Simulation summary

optB88-vdW gives WVSeTe3 (P3m1) ((0001)-plane biaxial strain: +1.2%) a highest spin magnetic moment among all atomic sites of 1.012 μB.
rev-vdW-DF2 gives Sc2Ge2Te5 (P-3m1) a ΔH_f of -0.69 eV atom⁻¹.
DFT-PBEsol gives ordered Cs0.5Li0.5I (P-3m1) (remark: doubtful) a harmonic average of the effective mass of holes over crystal directions of 0.800 m0.
In experiments on BaTiS3 (hexagonal, P63cm), the band gap is 0.3 eV (approximate value). DFT-PBEsol predicts that BaTiS3 (P3m1) has a calculated electronic band gap of 0.73 eV.
SCC-DFTB (tight binding) predicts that fcc metallic silver (at a pressure of 3 GPa) has a DOS within ~0.2 eV of E_F of 0.330 states/eV per atom and a ⟨v_F⟩ of 11.82 10⁵ m/s.
Experiment gives BiSCl (Pnma) a volume of 25.33 Å³/atom (diffraction). PET-OMat-S+D3(BJ) (machine-learned potential) gives demicheleite-(Cl) (bismuth thiochloride) a volume of 25.3 Å^3/atom.
DFT-PBE predicts that Mn2CoAuGe2 (P-6m2) (remark: not the ground state; doubtful: it includes the strain energy of another functional's geometry) has a ΔH_f of 0.08 eV atom⁻¹.
HSE06@PBE predicts that cubic perovskite caesium calcium fluoride (+3% (001) biaxial strain, out-of-plane dimension fixed) has a calculated minimum direct band gap of 8.676 eV.